DFT results

[HSE06 hybrid DFT] ZrN (P-62m), biaxially strained by +1.2% in the (0001) plane: atomic volume = 13.2 Å3/atom; vs expt.: unstrained ZrN (Fm-3m): volume 11.99 Å³/atom (diffraction)
[DFT (PBEsol)] Sc6Co2Ni3Pt (I4mm): atomic volume = 15.4 Å3/atom
[PET-MAD-S 1.6 (machine-learned potential)] ordered Mo0.75W0.25O3 (Cm): atomic volume = 14.1 Å3/atom
[PET-OMat-S (machine-learned potential)] CdBe4S2Se3 (Imm2), under uniaxial strain of -3% in the [010] direction: atomic volume = 17.9 Å3/atom
[HISS] TiMnPt2 (I4/mmm): atomic volume = 15.1 Å3/atom
[MACE-MPA-0 (machine-learned potential)] PbMnF6 (R-3): atomic volume = 15.6 Å3/atom
[TM] Zr3AlC2 MAX phase: atomic volume = 15.8 Å3/atom
[SevenNet-l3i5 (machine-learned potential)] δ-AuSn (P63/mmc), under uniaxial strain of +2% in the [1-100] direction: atomic volume = 24.0 Å3/atom; vs expt.: unstrained AuSn (P63/mmc): volume 22.35 Å³/atom (diffraction)
[DFT-LDA] CsVTe3 (C2221): atomic volume = 30.3 Å3/atom
[HSE06 hybrid DFT] ordered Ba0.5Sr0.5MgSi0.5Ge0.5 (Imm2): atomic volume = 27.4 Å3/atom
[HSE06 hybrid DFT] Sn3Si2Ge (Cm): atomic volume = 27.5 Å3/atom
[HSE06 hybrid DFT] RbCa2O6At (R-3): atomic volume = 16.7 Å3/atom
[optB88-vdW] TaV2N3 (R32): atomic volume = 9.5 Å3/atom
[PET-OMat-S (machine-learned potential)] TaNi6Sn (P4/mmm), biaxially strained by +2% in the (110) plane: atomic volume = 13.0 Å3/atom
[optPBE-vdW] NiBiSe (Pmn21): atomic volume = 21.6 Å3/atom
[r2SCAN meta-GGA] Ca4BiSe2I (I4/mmm): atomic volume = 30.3 Å3/atom
[HISS] ordered In0.625Ga0.375N (Cm): atomic volume = 13.5 Å3/atom
[r2SCAN meta-GGA] Nb2Ni (I4/mcm), biaxially strained by +1.6% in the (100) plane: atomic volume = 15.8 Å3/atom
[DFT (PBEsol)] CrPt2 (Immm) (remark: not the ground state; doubtful): atomic volume = 13.7 Å3/atom
[DFT (PBEsol)] GaIn2BP4 (Amm2): atomic volume = 20.1 Å3/atom
[vdW-DF3-opt2] CuGaSeTe (I212121): atomic volume = 24.7 Å3/atom
[MACE-MPA-0 (machine-learned potential)] Ca4PCl5 (C2/m), +2% uniaxial strain along [100]: atomic volume = 29.2 Å3/atom
[HISS] YPt2Ag3 (Imm2): atomic volume = 18.6 Å3/atom
[DFT (PBEsol)] ZnTe (F-43m): atomic volume = 27.9 Å3/atom; vs expt.: volume 28.08 Å³/atom (diffraction)